DFT-PBEsol run on BN, O(N) in a sheet, 1 in every 16 substituted finished: length of lattice vector a = 2.506 Å, z_max − z_min of the atomic positions = 0.000 Å, avg. dopant–NN distance (3 neighbors) = 1.491 Å, change in the in-plane area per atom = 0.085 %
DFT (r2SCAN) run on C14 ZrAl2 (space group P63/mmc), Si substituting for Al (site 1 of 2), 1 in 24 finished: length of lattice vector a = 5.263 Å, lattice parameter c = 8.719 Å, avg. dopant–NN distance (6 neighbors) = 2.644 Å, ΔV_atom/V_atom = -0.687 %
DFT-PBEsol run on rocksalt LiH finished: length of lattice vector a = 3.980 Å, density ρ = 0.838 g/cm3, average nearest-neighbor distance ⟨d_NN⟩ = 1.990 Å, shortest nearest-neighbor distance = 1.990 Å; vs experimental value: a = 4.083 Å (298 K, X-ray diffraction), density = 0.772 g/cm³
rev-vdW-DF2 run on trigonal Sc2Ge2Se5 (space group No. 164) finished: length of lattice vector a = 3.913 Å, lattice parameter c = 15.92 Å, density ρ = 4.955 g/cm3, average nearest-neighbor distance ⟨d_NN⟩ = 2.718 Å, mean spacing of neighbouring layers = 15.92 Å
DFT-PBE run on L21 LuCu2In finished: length of lattice vector a = 6.572 Å; vs experimental value: a = 6.509 Å (MnCu2Al type)
DFT-PBEsol run on rhombohedral CsGeBr3 (space group R3m) finished: length of lattice vector a = 7.757 Å, lattice parameter c = 9.625 Å; vs experimental value: a = 7.905, c = 9.976 Å (powder X-ray diffraction)
rev-vdW-DF2 run on rhombohedral Ge2BiSbTe5 (space group No. 160) finished: length of lattice vector a = 4.263 Å, lattice parameter c = 53.65 Å
PBE+D3(BJ) run on hexagonal ordered Mo0.5W0.5S2 (space group No. 187), vanadium atom occupying a Mo lattice site, 1 in every 4 substituted finished: length of lattice vector a = 3.157 Å, lattice parameter c = 11.93 Å, avg. dopant–NN distance (6 neighbors) = 2.348 Å, ΔV_atom/V_atom = -1.066 %
DFT-PBE run on ZnCo2S4 (space group I41/amd), P substituting for S, 1 in 16 finished: length of lattice vector a = 6.807 Å, lattice parameter c = 9.636 Å, avg. dopant–NN distance (4 neighbors) = 2.266 Å, ΔV_atom/V_atom = 0.017 %
DFT (r2SCAN) run on trigonal InGa5As6 (space group No. 156), Zn(Ga) (site 2 of 5), 1 in every 20 substituted finished: length of lattice vector a = 4.034 Å, lattice parameter c = 20.10 Å, avg. dopant–NN distance (4 neighbors) = 2.445 Å, ΔV_atom/V_atom = -0.319 %
DFT (LDA) run on VF4, O(F) (1-fold site) in a sheet, 12.5% O-doped (remark: doubtful) finished: length of lattice vector a = 4.625 Å, cell length b = 5.504 Å, z_max − z_min of the atomic positions = 3.167 Å, mean dopant–nearest-neighbour distance = 1.582 Å
DFT (r2SCAN) run on trigonal SnSi5 (space group No. 156) finished: length of lattice vector a = 3.976 Å, lattice parameter c = 9.779 Å, density ρ = 3.214 g/cm3, average nearest-neighbor distance ⟨d_NN⟩ = 2.386 Å, smallest separation between two non-hydrogen atoms = 2.339 Å
DFT-PBEsol run on trigonal ordered Ga0.5Al0.5N (space group No. 156), Pb(Ga) (site 1 of 2), 12.5% Pb-doped finished: length of lattice vector a = 3.179 Å, lattice parameter c = 10.35 Å, avg. dopant–NN distance (4 neighbors) = 2.212 Å, ΔV_atom/V_atom = 3.687 %
DFT-PBEsol run on ZnN2O6 (space group Pa-3) finished: length of lattice vector a = 7.494 Å
DFT (r2SCAN) run on Hf4ZrTiN6 (space group Cm), Nb substituting for Hf (site 1 of 4), 12.5% Nb finished: length of lattice vector a = 16.40 Å, cell length b = 3.172 Å, lattice parameter c = 5.502 Å, avg. dopant–NN distance (6 neighbors) = 2.269 Å, ΔV_atom/V_atom = -0.579 %
DFT-PBEsol run on Ta (space group Im-3m) finished: length of lattice vector a = 3.282 Å; vs experimental value: a = 3.298 Å (bcc, 298 K, X-ray diffraction)
DFT (r2SCAN) run on GeSi3O8 (space group Cmmm) finished: length of lattice vector a = 5.971 Å, cell length b = 6.019 Å, lattice parameter c = 5.454 Å
DFT (r2SCAN) run on cubic ordered InSb0.75As0.25 (space group No. 215), Sn(In), 6.25% Sn-doped finished: length of lattice vector a = 6.469 Å, avg. dopant–NN distance (4 neighbors) = 2.818 Å, ΔV_atom/V_atom = 0.887 %
DFT (r2SCAN) run on rhombohedral ordered Mg0.5Cd0.5Te (space group No. 160) finished: length of lattice vector a = 4.607 Å, lattice parameter c = 22.50 Å, density ρ = 4.720 g/cm3, average nearest-neighbor distance ⟨d_NN⟩ = 2.808 Å, shortest nearest-neighbor distance = 2.797 Å
DFT-PBE run on orthorhombic Li2Se (space group No. 71), Zn(Li), +0.5% equibiaxial strain parallel to (110), Zn doping level 6.25% finished: length of lattice vector a = 4.299 Å, cell length b = 4.267 Å, lattice parameter c = 6.035 Å, avg. dopant–NN distance (4 neighbors) = 2.653 Å, ΔV_atom/V_atom = 0.987 %
DFT-PBE run on monoclinic NbAs2 (space group No. 12) finished: length of lattice vector a = 9.431 Å, cell length b = 3.409 Å, lattice parameter c = 7.861 Å; vs experimental value: a = 9.356, b = 3.383, c = 7.797 Å (powder X-ray diffraction, on the paper's own axes)
DFT-PBE run on hexagonal Sc2TaNbN4 (space group No. 187) finished: length of lattice vector a = 3.077 Å, lattice parameter c = 10.63 Å, density ρ = 7.999 g/cm3, average nearest-neighbor distance ⟨d_NN⟩ = 2.217 Å, shortest nearest-neighbor distance = 2.215 Å
DFT-PBEsol run on 4H-SiC (space group P63mc), P substituting for C (site 1 of 2), 1 in 16 finished: length of lattice vector a = 3.116 Å, lattice parameter c = 10.21 Å, avg. dopant–NN distance (4 neighbors) = 2.166 Å, ΔV_atom/V_atom = 3.698 %
DFT-PBEsol run on Ta2NbN3 (space group P-62c) finished: length of lattice vector a = 5.185 Å, lattice parameter c = 5.789 Å